Computed values

Calculations on NbVN2 (space group P-6m2, no. 187) with MACE-MPA-0 (machine-learned potential) yield an energy of formation of -0.93 eV per atom.
Calculations on GeTiO3 (space group Pm-3m) with DFT (PBE) yield an energy of formation of -1.97 eV per atom.
With DFT (PBE), we obtain for Mg2BeZnTe4 (space group R3m, no. 160) an energy of formation of -0.59 eV per atom.
With SevenNet-0 (machine-learned potential), we obtain for TeO2 (space group P4_2/mnm, no. 136) an energy of formation of -0.87 eV per atom. In the lab, TeO2 (P41212) shows a formation enthalpy of -322.7 kJ/mol.
Calculations on Au4In (space group P-6m2, no. 187) with PET-OMat-S (machine-learned potential) (remark: doubtful: it relaxed to a cell whose proportions differ from the given one's by over 8%) yield an energy of formation of 0.00 eV per atom.
Calculations on Fe2S3O9 (space group P6_3/m, no. 176) with PBE+U yield an energy of formation of -1.64 eV per atom.
Calculations on WMo5N6 (space group P-3m1) with PET-OMat-S (machine-learned potential) yield an energy of formation of -0.45 eV per atom.
With AM05, we obtain for RbNbWO6 (space group Imma) (remark: doubtful: it includes the strain energy of another functional's geometry) an energy of formation of -2.47 eV per atom.
Calculations on SnWSe4 (space group P2/m) with vdW-DF yield an energy of formation of -0.27 eV per atom.
Calculations on ordered Zr0.75Ti0.25O2 (space group I-42m, no. 121) with MACE-MPA-0 (machine-learned potential) yield an energy of formation of -3.42 eV per atom.
Calculations on ZrAg2 (space group I4/mmm, no. 139) with PET-OMAD-S (machine-learned potential) yield an energy of formation of -0.09 eV per atom.
Calculations on ordered Zr0.25Ti0.75Se2 (space group Cmmm, no. 65) with DFT (PBEsol) (remark: doubtful: it includes the strain energy of another functional's geometry) yield an energy of formation of -1.03 eV per atom.
With RPBE, we obtain for MnPS3 (space group C2/m, no. 12) (remark: not the ground state; doubtful: it includes the strain energy of another functional's geometry) an energy of formation of -0.33 eV per atom.
Calculations on LuYAl2O6 (space group Pmma) (Pmma order with 33% unlike pairs) with DFT (r2SCAN) yield an energy of formation of -3.59 eV per atom.
With r2SCAN+D3(BJ), we obtain for CuSnO2 (space group P4/nmm, no. 129) an energy of formation of -0.98 eV per atom.
Calculations on ErFe3Mn3Sn6 (space group P6mm, no. 183) with DFT (PBE) yield an energy of formation of -0.10 eV per atom.
Calculations on Hf2Nb2TaC5 (space group R3m) with LAK (remark: doubtful: it includes the strain energy of another functional's geometry) yield an energy of formation of -0.83 eV per atom.
Calculations on ordered In0.875Ga0.125Te0.125Se0.875 (space group P3m1, no. 156) with PET-MAD-S 1.6 (machine-learned potential) (remark: doubtful: it includes the strain energy of another functional's geometry) yield an energy of formation of -0.64 eV per atom.
With PBE+D3(BJ), we obtain for ordered W0.5Mo0.5S2 (space group Pm, no. 6) an energy of formation of -0.81 eV per atom.
Calculations on Li3Mg5 (space group P3m1, no. 156) with PET-OMat-S (machine-learned potential) yield an energy of formation of -0.02 eV per atom.
Calculations on InSc3Al2N6 (space group P3m1, no. 156) with DFT-LDA (remark: doubtful: it includes the strain energy of another functional's geometry) yield an energy of formation of -1.47 eV per atom.
With LAK, we obtain for CaNdZnTaO6 (space group F-43m) (remark: doubtful: it includes the strain energy of another functional's geometry) an energy of formation of -2.93 eV per atom.
With DFT (PBE), we obtain for ordered KTa0.5Nb0.5O3 (space group P4/mmm, no. 123) (remark: doubtful: it includes the strain energy of another functional's geometry) an energy of formation of -2.58 eV per atom.
Calculations on CoPd2Si6 (space group I4/mmm, no. 139) with DFT (PBE) yield an energy of formation of -0.29 eV per atom.